We ran PBE+rVV10L on Ag₃Br₄Li [C2/m] and found that its computed direct band gap is 1.195 eV.
We ran PBE on Al₂GaN₃ [Immm] (ε_biax = +1% in the (001) plane) and found that its lowest optical phonon frequency at Γ (imaginary shown as negative) is 178.6 cm^-1, its one-third of the trace of the high-frequency dielectric tensor is 6.136 and its n_avg (long-wavelength limit, mean over directions) is 2.477. When Al2GaN3 (alloy, P63mc) is measured, the refractive index is 2.211 (film, along c, prism coupling at 632.8 nm).
We ran MACE-MPA-0 (machine-learned potential) on corundum O₃V₂ [R3̄c] (under 15 GPa) (remark: doubtful: it relaxed to a cell whose proportions differ from the given one's by over 8%) and found that its volume is 10 Å³/atom. When O3V2 (R-3c) at ambient pressure is measured, the volume is 9.91 Å³/atom (diffraction).
When ZrTiO4 [P21] (+1.5% uniaxial strain along [010]) is calculated with PBE, the computed band gap is 2.6 eV. When unstrained ZrTiO4 (alloy, Pbcn) is measured, the band gap is 3.65 eV (diffuse reflectance at room temperature).
We ran PBE0@PBE on K₂O₄ZnZr [F4̄3m] (under 3 GPa) and found that its computed direct band gap is 4.426 eV.
When Ta2NbN3 [Imm2] (-2.25% uniaxial strain along [010]) is calculated with PBEsol, the a is 2.941 angstrom, the lattice constant b is 16.82 angstrom, the unit-cell parameter c is 5.094 angstrom, the mass density is 13.09 g/cm3, the mean distance to the closest neighbouring atom is 2.198 angstrom and the shortest N–neighbor distance in the first coordination shell is 2.192 angstrom.
When GaNi₃SbZn₃ [Amm2] (ε_biax = +1.2% in the (001) plane) is calculated with PBEsol, the density of electronic states g(E) within roughly 0.2 eV on either side of the Fermi level is 0.404 states/eV per atom, the E(ε) − E(0) is 1.432 meV per atom and the average in-plane stress (σxx + σyy)/2 (tensile > 0) is 1.738 GPa.
We ran HSE06@PBE on PtS₃SeSn [P3m1] (ε_biax = -0.8% in the (0001) plane) and found that its computed direct band gap is 1.987 eV.
We ran PBEsol on O₆SnSr₂Zr [Pmm2] and found that its E_f is -2.8 eV per atom.
We ran r2SCAN on 21R-CSi (remark: doubtful: it includes the strain energy of another functional's geometry) and found that its E_f is -0.4 eV per atom. As measured, CSi (phase not stated) has a formation enthalpy of -65.3 kJ/mol (298 K).
We ran LDA on Ag₂KPS₄ [I4̄2m] and found that its hole eff. mass (directional harmonic avg.) is 0.557 m_0.
We ran PBE+D3(BJ) on sphalerite TeZn and found that its volume is 28 Å³/atom. In the lab, it shows a volume of 28.22 Å³/atom (diffraction).
When MnCd3O4 [Pm-3m] is calculated with PBE (remark: not the ground state), the lowest optical phonon frequency at Γ (imaginary shown as negative) is -118.8 cm^-1.
When Co₂Ni₆Pd₃Pt [Pmm2] is calculated with PBE, the mass density is 10.86 g/cm3, the mean distance to the closest neighbouring atom is 2.546 angstrom, the a is 3.664 angstrom, the lattice constant b is 3.701 angstrom, the unit-cell parameter c is 11.10 angstrom and the average nearest-neighbor distance at the 12-coordinate Co site is 2.584 angstrom.
When Cd₆S₃SeTe₂ [P3m1] is calculated with PBE, the E_f is -0.5 eV per atom.
When Al₈AsP₇ [Cm] is calculated with MS2 (remark: doubtful: it includes the strain energy of another functional's geometry), the E_f is -0.7 eV per atom.
We ran WC on CHf₂N₃Ti₂ [Pmm2] ([010]–[001] shear strain: +5.4%) and found that its computed band gap is 0.0 eV.
When HfZrGe2O8 [P-4m2] is calculated with MACE-MPA-0 (machine-learned potential), the volume is 13 Å³/atom.
When trigonal Se [P3221] (+2.4% biaxial strain in the (0001) plane) is calculated with r2SCAN+D3(BJ), the effective mass of electrons is 0.25 m_0.
We ran PET-OMat-S (machine-learned potential) on CoSn2 [I4/mcm] (+3% biaxial strain in the (001) plane) and found that its volume is 19 Å³/atom. Experiment gives unstrained CoSn2 (I4/mcm) a volume of 18.42 Å³/atom (diffraction).
We ran PBEsol on CuP2 [P21/c] (+1.6% uniaxial strain along [010]) and found that its a is 5.710 angstrom, its lattice constant b is 4.840 angstrom, its unit-cell parameter c is 7.388 angstrom, its mass density is 4.426 g/cm3, its mean distance to the closest neighbouring atom is 2.214 angstrom and its shortest Cu–neighbor distance in the first coordination shell is 2.241 angstrom. Experiment gives CuP2 (P21/c) a = 5.8, b = 4.806, c = 7.526 Å (X-ray diffraction, on the paper's own axes). Experiment gives unstrained CuP2 (P21/c) a density of 4.2 g/cm³.
We ran revPBE+D3(BJ) on Al₂AsSb [R3m] and found that its volume is 25 Å³/atom.
When PbSnSSe [R3m] is calculated with AM05 (remark: doubtful: the gap is so narrow that the bands may be crossed or inverted), the computed band gap is 0.1 eV.
When NbO₄Ru [Cmmm] (ε_biax = -1% in the (010) plane) is calculated with PBE, the density of electronic states g(E) within roughly 0.2 eV on either side of the Fermi level is 0.658 states/eV per atom.